DFT results

Task: estimate the PET-OMat-S (machine-learned potential) result for triclinic Ni2RuPtSi2Ge2 (P1) (2 + 2 superlattice).
Answer: GH 61.20 GPa, modulus of elasticity (Hill average) 162.5 GPa, VRH Poisson's ratio 0.328, polycrystalline longitudinal elastic wave velocity vl 5.148 km s⁻¹, transverse acoustic velocity vT in polycrystalline form 2.606 km s⁻¹ and θD^el 359.5 K

Task: estimate the DFT (PBE) result for monoclinic ordered Mg0.5Zn0.5PbTe2 (Cm).
Answer: theoretical VBM–CBM gap 1.11 eV

Task: estimate the rev-vdW-DF2 result for tetragonal ScHfN2 (P4/mmm) (1 + 1 superlattice).
Answer: mean density of states in a window of roughly ±0.4 eV centred on EF 0.215 states/eV per atom, GH 185.4 GPa, modulus of elasticity (Hill average) 445.7 GPa, VRH Poisson's ratio 0.202, polycrystalline longitudinal elastic wave velocity vl 7.349 km s⁻¹ and transverse acoustic velocity vT in polycrystalline form 4.492 km s⁻¹

Task: estimate the PBE+D3(BJ) result for a sheet of LaLuGeI2 (two layers, turned 180°, I over Lu).
Answer: a-axis length 4.274 Å, average nearest-neighbour interatomic distance 3.025 Å, height difference Δz between the highest and lowest atoms 17.79 Å and interlayer separation d (center to center) 10.56 Å

Q: What does GW (G₀W₀@PBE) give for monoclinic ordered SnSe0.5S1.5 (C2)?
A: The theoretical VBM–CBM gap is 2.80 eV.

Q: What does r2SCAN meta-GGA give for rhombohedral SnPbSTe (R3m)?
A: The E_form is -0.45 eV/atom.

Q: What does DFT (PBE) give for trigonal MnZnSe2 (P3m1)?
A: The largest single-site spin moment (m_max) is 4.347 μ_B.

Q: What does DFT (PBEsol) give for In2Ga4AsPSb4 (P3m1) (2 + 2 superlattice)?
A: The density is 5.451 g/cm³, the average nearest-neighbour interatomic distance is 2.556 Å, the a-axis length is 4.299 Å, the unit-cell edge length c is 41.92 Å, the mean bond length at the As site for 4-fold coordination is 2.589 Å and the mean bond length at the P site for 4-fold coordination is 2.539 Å.

Q: What does HSE06 hybrid DFT give for monoclinic ordered SnS0.25Se0.75 (Pm)?
A: The theoretical VBM–CBM gap is 1.07 eV.
In the lab, SnS0.25Se0.75 (alloy, Pnma) shows a band gap of 0.94 eV (300 K).

Q: What does revTPSS give for an ultrathin sheet of boron phosphide (two layers, turned 180°, B over a hollow)?
A: The theoretical direct gap Eg,dir is 0.591 eV.

Q: What does DFT (PBEsol) give for tetragonal AuAg (P4/nmm) (4 + 4 superlattice)?
A: The density is 15.06 g/cm³, the average nearest-neighbour interatomic distance is 2.866 Å, the a-axis length is 2.881 Å, the unit-cell edge length c is 16.20 Å, the mean bond length at the Au site for 12-fold coordination is 2.882 Å and the mean bond length at the Ag site for 12-fold coordination is 2.868 Å.

Task: estimate the DFT (PBEsol) result for trigonal ordered Al0.5Ga0.5N (P3m1) (1 + 1 superlattice).
Answer: density 4.731 g/cm³, average nearest-neighbour interatomic distance 1.910 Å, a-axis length 3.148 Å, unit-cell edge length c 5.100 Å, mean bond length at the Ga site for 4-fold coordination 1.942 Å and mean bond length at the Al site for 4-fold coordination 1.905 Å